Nb₃B₄ [Immm, no. 71], -1% (001) biaxial strain by PET-OMAD-S (machine-learned potential) => energy difference ΔE with respect to the unstrained lattice 3.468 meV/atom, average in-plane stress (σ_xx + σ_yy)/2 (tensile > 0) -5.454 GPa
PbCdNiFe [P4mm, no. 99] by DFT (LDA) => magnetic moment 0.68 μB per atom
In₄NPAs₂ [Cm, no. 8] by DFT-PBE => ΔH_f -0.03 eV atom⁻¹
4H diamond (C) [P63/mmc] by RPBE => energy relative to the diamond cubic phase 9.06 meV/atom
trigonal Te [P3121] by DFT-PBE => G_H 14.45 GPa, Hill-averaged Young's modulus 35.06 GPa, elastic stiffness constant C11 28.13 GPa, elastic stiffness constant C12 6.71 GPa, elastic stiffness constant C13 19.50 GPa; vs lab value: shear modulus = 15.7 GPa (291 K), Young's modulus = 41 GPa, C11 = 32.7 GPa (trigonal, single crystal, constant electric field), C12 = 8.45 GPa (single crystal), C13 = 24.9 GPa (single crystal)
GaAlO3 [Cm], +1.6% biaxial strain in the (001) plane, other dimensions held by HSE06@PBE => calculated lowest direct bandgap 4.567 eV; vs lab value: GaAlO3 (alloy, R-3c): band gap = 6.45 eV (film, XPS energy-loss onset)
Ga₂InSbAs₂ [P3m1, no. 156] by DFT-r2SCAN => bulk modulus K 59 GPa
Al₆TaTi [Cmmm, no. 65], -1.5% (010) biaxial strain by PET-OMAD-S (machine-learned potential) => energy difference ΔE with respect to the unstrained lattice 6.431 meV/atom, average in-plane stress (σ_xx + σ_yy)/2 (tensile > 0) -4.632 GPa
KH [Fm-3m] by DFT-PBE => volume per atom 23.2 Å^3/atom; vs lab value: volume = 23.15 Å³/atom (diffraction)
Al₂In₄As₅Sb [Cm, no. 8], +1% (100) biaxial strain by DFT-r2SCAN => calculated bandgap 0.55 eV
ZrO2 [P3121] by DFT-PBEsol => D_calc 2.714 g/cm3, mean nearest-neighbour distance 1.956 Å, length of lattice vector a 6.197 Å, lattice parameter c 6.800 Å, average of the 4 shortest interatomic distances from the Zr site 1.956 Å; vs lab value: ZrO2 (phase not stated): density = 5850 kg/m³, or 5.85 g/cm³
MoW₃O₁₂ [I4mm, no. 107], +2.4% (001) biaxial strain by r2SCAN+rVV10 (remark: doubtful) => electron effective mass m* 0.25 m_e
Ag₂Mo₅ [Fmmm, no. 69], -2.25% (001) biaxial strain by EAM (force field) => volume per atom 15.9 Å^3/atom
Mn₂As (dimanganese arsenide) [P4/nmm, no. 129], NM calculation by DFT-r2SCAN => density of states N(E) averaged over approximately E_F ± 0.2 eV 1.091 states/eV per atom
tausonite (strontium titanium trioxide), -2% (001) biaxial strain by PET-OMAD-S (machine-learned potential) => energy difference ΔE with respect to the unstrained lattice 11.58 meV/atom, average in-plane stress (σ_xx + σ_yy)/2 (tensile > 0) -8.244 GPa
TiSiO₄ (titanium orthosilicate) [P2/c, no. 13], at 8 GPa by DFT-PBEsol (remark: doubtful) => orientationally averaged effective hole mass (harmonic average) 1.557 m_e
SnCaH₄ [P-6m2, no. 187] by PET-MAD-S 1.6 (machine-learned potential) (remark: doubtful: it relaxed to a cell whose proportions differ from the given one's by over 8%) => softest optical mode frequency at q = 0 (negative if unstable) -393.4 cm^-1
WMo3 [P4/mmm] by EAM (force field) => elastic stiffness constant C44 123.5 GPa, Voigt-Reuss-Hill Poisson ratio ν_VRH 0.306, aggregate compressional wave velocity V_P 6.157 km/s, polycrystalline transverse sound velocity 3.258 km/s, θ_D^el 432.4 K
HfZr3N4 [Cmmm] by DFT (LDA) (remark: doubtful: it includes the strain energy of another functional's geometry) => ΔH_f -2.17 eV atom⁻¹
CuTa [P6₃/mmc, no. 194] by vdW-DF2 (remark: doubtful) => density of states N(E) averaged over approximately E_F ± 0.2 eV 0.528 states/eV per atom, mean Fermi velocity ⟨v_F⟩ 2.984 10⁵ m/s
CdPbO2 [P4/nmm] by HSEsol => calculated bandgap 2.25 eV
MgCd2ZnSe4 [R3m] by DFT-r2SCAN => volume per atom 26.7 Å^3/atom
Al₂ScLaO₆ [P4/mmm, no. 123] by r2SCAN+D3(BJ)-ATM => ΔH_f -3.42 eV atom⁻¹
Pt₂VSi₃ [Pmc2₁, no. 26], under biaxial strain of +3% in the (001) plane, other dimensions fixed by DFT (LDA) => calculated bandgap 0.00 eV
Ni₂Pt₂SiGe₃ [Pm, no. 6] by DFT-r2SCAN => density of states N(E) averaged over approximately E_F ± 0.2 eV 0.259 states/eV per atom
ZnCdS₂ [P-4m2, no. 115], -1.5% (001) biaxial strain by PET-MAD-S 1.6 (machine-learned potential) => volume per atom 22.1 Å^3/atom
ThSi₂ (thorium disilicide) [I4₁/amd, no. 141] by PET-OMat-S (machine-learned potential) => ΔH_f -0.62 eV atom⁻¹; vs lab value: formation enthalpy = -0.607 eV/atom (Cc (tetragonal, α), 298 K)
VOF (vanadium(III) oxyfluoride) [R-3, no. 148] by DFT (LDA) => ΔH_f -2.66 eV atom⁻¹
orthorhombic tridymite (SiO2) [C2221], +1.6% uniaxial strain along [100] by non-SCC DFTB (tight binding) => energy difference ΔE with respect to the unstrained lattice 0.493 meV/atom, longitudinal stress in uniaxial tension (+) or compression (−) 0.722 GPa
Sn₈AuNi [C222, no. 21] by PW91 => volume per atom 25.3 Å^3/atom
CdCl2-type nickelous chloride, -3% (0001) biaxial strain by DFT (LDA) => magnetic moment 0.67 μB per atom
LuOBiS₂ [P4/nmm, no. 129], constrained to the LaOBiS₂ lattice by PBE+D3(BJ) => mean nearest-neighbour distance 2.490 Å, average of the 4 shortest interatomic distances from the Lu site 2.260 Å